DFT results

compound  symmetry  system  measured  functional  result
Heusler Ni2MgSn  -  -  a = 6.109 Å (Cu2AlMn type (L21))  GGA-PBEsol  lattice constant a 6.092 Å; density 7.649 g/cm³; mean distance to the nearest neighbour 2.638 Å
Zr4CoSi  No. 124  -  -  GGA-PBE  lattice constant a 6.527 Å; lattice constant c 5.346 Å
CdZn9  No. 38  under an applied pressure of 2.5 GPa  -  r²SCAN  lattice constant a 4.415 Å; lattice constant b 2.751 Å; lattice constant c 23.98 Å; density 7.992 g/cm³; mean distance to the nearest neighbour 2.685 Å; shortest distance from Cd to its first shell of neighbours 2.751 Å
ScInN2  No. 164  -  -  GGA-PBEsol  lattice constant a 3.232 Å; lattice constant c 15.75 Å; density 6.565 g/cm³; mean distance to the nearest neighbour 2.272 Å
Hf2ZrSe3Te3  No. 156  biaxially strained by +0.5% in the (0001) plane  -  PBE+D3(BJ)  lattice constant a 3.819 Å; lattice constant c 19.08 Å; density 7.358 g/cm³; mean distance to the nearest neighbour 2.743 Å; shortest distance from Te to its first shell of neighbours 2.886 Å; longest distance from Te to its first shell of neighbours 2.905 Å
CdIn2SiO6  No. 187  -  -  PBE+D3(BJ)  lattice constant a 3.483 Å; lattice constant c 12.35 Å; density 5.967 g/cm³; mean distance to the nearest neighbour 1.951 Å
Ni3Cu3Sn2  No. 25  under an applied pressure of 2 GPa  -  GGA-PBE  lattice constant a 4.294 Å; lattice constant b 5.410 Å; lattice constant c 4.653 Å; density 9.282 g/cm³; mean distance to the nearest neighbour 2.603 Å; shortest distance from Sn to its first shell of neighbours 2.655 Å
Ag5CuSn2  No. 25  biaxially strained by -1% in the (100) plane  -  GGA-PBEsol  lattice constant a 4.760 Å; lattice constant b 5.764 Å; lattice constant c 5.049 Å; density 10.07 g/cm³; mean distance to the nearest neighbour 2.842 Å; shortest distance from Sn to its first shell of neighbours 2.849 Å
Zr3CN  No. 148  -  -  GGA-PBEsol  lattice constant a 5.655 Å; lattice constant c 15.81 Å; density 6.820 g/cm³; mean distance to the nearest neighbour 2.269 Å
BaPbPI  Pmm2  at 1 GPa  -  GGA-PBE  lattice constant a 4.303 Å; lattice constant b 5.136 Å; lattice constant c 8.343 Å; density 4.524 g/cm³; mean distance to the nearest neighbour 2.963 Å; shortest distance from P to its first shell of neighbours 2.726 Å
TaNb5N6  No. 187  under an applied pressure of 20 GPa  -  GGA-PBE  lattice constant a 2.926 Å; lattice constant c 16.41 Å; density 9.954 g/cm³; mean distance to the nearest neighbour 2.172 Å; shortest distance from Nb to its first shell of neighbours 2.170 Å; longest distance from Nb to its first shell of neighbours 2.181 Å
WPb2  No. 180  biaxially strained by +1% in the (0001) plane  -  GGA-PBEsol  lattice constant a 5.514 Å; lattice constant c 7.492 Å; density 15.11 g/cm³; mean distance to the nearest neighbour 2.948 Å; shortest distance from Pb to its first shell of neighbours 2.948 Å; longest distance from Pb to its first shell of neighbours 3.789 Å
SnGeSSe  -  sheet  -  GGA-PBEsol  lattice constant a 3.936 Å; lattice constant b 4.318 Å; mean distance to the nearest neighbour 2.538 Å; height between the outermost atoms 2.637 Å
SrCu2O3  No. 65  under an applied pressure of 4.5 GPa  SrCu2O3 (Cmmm): a = 3.931, b = 11.563, c = 3.493 Å (powder, diffraction, on the paper's own axes)  r²SCAN  lattice constant a 3.895 Å; lattice constant b 11.43 Å; lattice constant c 3.397 Å; density 5.772 g/cm³; mean distance to the nearest neighbour 1.998 Å; shortest distance from Sr to its first shell of neighbours 2.584 Å
W2Se3S  -  atomically thin sheet  -  GGA-PBEsol  lattice constant a 3.240 Å; lattice constant b 5.608 Å; mean distance to the nearest neighbour 2.461 Å; height between the outermost atoms 3.400 Å
GdTiSb3  No. 57  -  -  PBE+U  lattice constant a 13.15 Å; lattice constant b 6.286 Å; lattice constant c 6.144 Å
HfZr5N6  P-6m2  -  -  GGA-PBEsol  lattice constant a 3.153 Å; lattice constant c 16.28 Å; density 8.515 g/cm³; mean distance to the nearest neighbour 2.268 Å
Cu4SbAs  No. 99  -  -  GGA-PBEsol  lattice constant a 3.867 Å; lattice constant c 5.946 Å; density 8.420 g/cm³; mean distance to the nearest neighbour 2.506 Å; shortest distance from As to its first shell of neighbours 2.523 Å; longest distance from As to its first shell of neighbours 2.736 Å
WC-type VN  -  -  VN (rock-salt (B1), Fm-3m): density = 6.13 g/cm³ (theoretical density from lattice constant)  GGA-PBE  lattice constant a 2.742 Å; lattice constant c 2.648 Å; density 6.254 g/cm³; mean distance to the nearest neighbour 2.064 Å
SiO2  No. 56  biaxially strained by +1% in the (100) plane  unstrained SiO2 (amorphous, fused quartz): density = 2200 kg/m³ (298 K)  r²SCAN  lattice constant a 4.670 Å; lattice constant b 8.146 Å; lattice constant c 8.674 Å; density 2.419 g/cm³; mean distance to the nearest neighbour 1.612 Å; shortest distance from Si to its first shell of neighbours 1.607 Å
FeCoSi4  No. 166  -  -  GGA-PBE  lattice constant a 3.801 Å; lattice constant c 18.60 Å; density 4.862 g/cm³; mean distance to the nearest neighbour 2.326 Å
ZnCd3O4  No. 215  -  -  GGA-PBE  lattice constant a 5.011 Å; density 6.159 g/cm³; mean distance to the nearest neighbour 2.094 Å; shortest distance from Zn to its first shell of neighbours 2.014 Å; longest distance from Zn to its first shell of neighbours 2.014 Å
MnFePd3Ni3  No. 25  uniaxial strain ∥ [001]: +0.8%  -  GGA-PBEsol  lattice constant a 3.685 Å; lattice constant b 3.714 Å; lattice constant c 7.337 Å; density 10.02 g/cm³; mean distance to the nearest neighbour 2.569 Å; shortest distance from Pd to its first shell of neighbours 2.551 Å
delta-WN  P-6m2  -3% biaxial strain in the (0001) plane  unstrained WN (MoC type, hexagonal, P-6m2): a = 2.899, c = 2.832 Å; unstrained WN (hexagonal, P-6m2): density = 15940 kg/m³  GGA-PBEsol  lattice constant a 2.762 Å; lattice constant c 2.946 Å; density 16.88 g/cm³; mean distance to the nearest neighbour 2.171 Å; shortest distance from N to its first shell of neighbours 2.171 Å; longest distance from N to its first shell of neighbours 2.171 Å